Computed values

MgSe6Zn5 [P3m1] by DFT (r2SCAN) -> mean electron mass 0.14 m_e
molybdenum(VI) oxide-II [P2_1/m], uniaxial strain ∥ [001]: +0.75% by hybrid DFT (HSE06) -> computed smallest direct gap 4.240 eV; vs observed: MoO3 (orthorhombic alpha-MoO3, Pnma): smallest direct gap = 3.2 eV (nanostructure, diffuse reflectance spectroscopy)